Simulation summary

formula & symmetry & system & functional & remark & result & lab value \\
\hline
PtNi2Cu2Al5 & P4mm & - & PET-OMat-S (machine-learned potential) & - & volume 13.0 Å³/atom & - \\
InAl$_5$P$_2$As$_4$ & P3m1 & -1.5% biaxial strain in the (0001) plane, other dimensions held & PBEsol+SOC & - & hole mass (harmonic mean over directions) 0.247 m_e & - \\
MgVO$_3$ & Cmcm & -2% biaxial strain in the (010) plane & DFT-PBEsol & - & largest spin moment on one atom 0.989 μB; median energy of the optical transitions 6.516 eV; energy relative to the unstrained cell 7.302 meV/atom; mean in-plane stress, positive in tension -4.060 GPa & - \\
PtCu$_3$ & Pm$\bar{3}$m & -3% uniaxial strain along [110] & rVV10 & - & density of states within about 0.2 eV of the Fermi level 0.460 states/eV per atom; energy relative to the unstrained cell 6.305 meV/atom; uniaxial stress, positive in tension -5.430 GPa & - \\
YHCl2 & P63/mmc & - & rVV10 & - & hole mass (harmonic mean over directions) 1.522 m_e & - \\
Zr5Te4 & I4/m & +0.8% biaxial strain in the (001) plane & DFT-PBEsol & - & density of states within about 0.2 eV of the Fermi level 0.617 states/eV per atom; energy relative to the unstrained cell 1.311 meV/atom; mean in-plane stress, positive in tension 1.010 GPa & - \\
TiSe$_3$ & Cmcm & - & DFT (LDA) & - & density of states within about 0.2 eV of the Fermi level 0.182 states/eV per atom & - \\
Zr2PdZn & Fm-3m & - & PET-MAD-S 1.6 (machine-learned potential) & - & volume 18.5 Å³/atom & - \\
Zr$_2$N$_2$Te & Immm & - & DFT-HSE06 & doubtful: it includes the strain energy of another functional's geometry & energy relative to the P63/mmc structure 22.89 meV/atom & - \\
Pb$_2$Cd$_3$SnS$_6$ & P3m1 & on the lattice of Pb2Cd3SnSe6 & DFT-PBEsol & doubtful: this method may have relaxed the cell to another structure than the given one & onset of strong absorption (10 per μm) 1.359 eV; reflectance at 589 nm 44.98 %; refractive index at 589 nm 4.459; extinction coefficient at 589 nm 1.618; refractive index at 193 nm 1.198; extinction coefficient at 193 nm 1.376 & - \\
Sr$_2$TeSe$_2$ & I4/mmm & at 3 GPa & vdW-DF-cx & - & mean electron mass 0.27 m_e & - \\
VCrPt14 & Imm2 & - & DFT-r2SCAN & - & density of states within about 0.4 eV of the Fermi level 1.281 states/eV per atom; spin polarisation near the Fermi level 22.91 %; largest spin moment on one atom 3.457 μB & - \\
KFeTa$_2$O$_6$ & Fm$\bar{3}$m & - & r2SCAN+SOC & not the ground state; doubtful & density of states within about 0.2 eV of the Fermi level 0.517 states/eV per atom & - \\
Au$_7$Ni & I4/mmm & - & DFT-PBEsol & - & lowest optical phonon at the zone centre (negative if imaginary) 60.81 cm⁻¹ & - \\
Pb$_5$MgSe$_3$Te$_3$ & P3m1 & - & MACE-MPA-0 (machine-learned potential) & - & lowest optical phonon at the zone centre (negative if imaginary) 23.87 cm⁻¹ & - \\
Sr$_2$Cd$_2$As$_3$ & C2/m & - & DFT-r2SCAN & - & hole mass (harmonic mean over directions) 0.304 m_e & - \\
BaCrSe3 & Pm-3m & - & r2SCAN-L & not the ground state & volume 25.2 Å³/atom & - \\
NbWB$_2$ & Amm2 & - & DFT-PBEsol & - & volume 10.7 Å³/atom & - \\
ordered MoSe$_{1.5}$Te$_{0.5}$ & Cm & - & optB88-vdW & doubtful: it includes the strain energy of another functional's geometry & energy of formation -0.48 eV/atom & - \\
AgCu$_2$Al$_4$ & R$\bar{3}$m & - & HISS & - & density of states within about 0.2 eV of the Fermi level 0.278 states/eV per atom & - \\
WSSe & P$\bar{6}$m2 & -1% biaxial strain in the (0001) plane & r2SCAN+D3(BJ) & - & calculated smallest direct gap 1.147 eV & WSSe (alloy, P63/mmc): optical gap = 1.77 eV (1 layer, micro-photoluminescence peak) \\
CaYZn$_2$Ga$_4$ & Amm2 & - & DFT-r2SCAN & - & volume 19.0 Å³/atom & - \\
VCu$_8$ & I4/mmm & +4.5% uniaxial strain along [001] & DFT-PBEsol & not the ground state & lattice constant a 7.480 Å; lattice constant c 3.789 Å; density 8.761 g/cm³; mean distance to the nearest neighbour 2.477 Å; shortest distance from Cu to its first shell of neighbours 2.462 Å; longest distance from Cu to its first shell of neighbours 2.598 Å & - \\
ZrMoSi & Pnma & - & r2SCAN+rVV10 & - & calculated band gap 0.00 eV & - \\
W2SSeTe2 & P3m1 & - & evGW@r2SCAN & - & calculated band gap 0.94 eV & - \\
Cs$_3$NbO$_4$ & I$\bar{4}$2m & on the lattice of Rb3NbO4 & DFT-PBEsol & - & hole mass (harmonic mean over directions) 1.804 m_e & - \\
ScNb2O6 & P-1 & - & optB88-vdW & - & density of states within about 0.4 eV of the Fermi level 0.410 states/eV per atom & - \\
Hg$_4$Zn$_3$Se$_2$Te$_5$ & R3m & - & Stillinger-Weber (force field) & without LO-TO splitting & top optical phonon 291 cm-1 & - \\
MgSnZn2O4 & Pmm2 & - & MACE-MPA-0 (machine-learned potential) & - & energy of formation -1.73 eV/atom & - \\
Sn$_2$AlTaO$_6$ & R$\bar{3}$ & - & mBJ & - & mean electron mass 1.43 m_e & - \\
Co2Pt2Cu3 & C2/m & +0.75% biaxial strain in the (001) plane & DFT-HSE06 & - & calculated band gap 0.00 eV & - \\
C$_6$F$_6$ & P2$_1$/c & - & TPSSh & - & calculated smallest direct gap 4.497 eV & - \\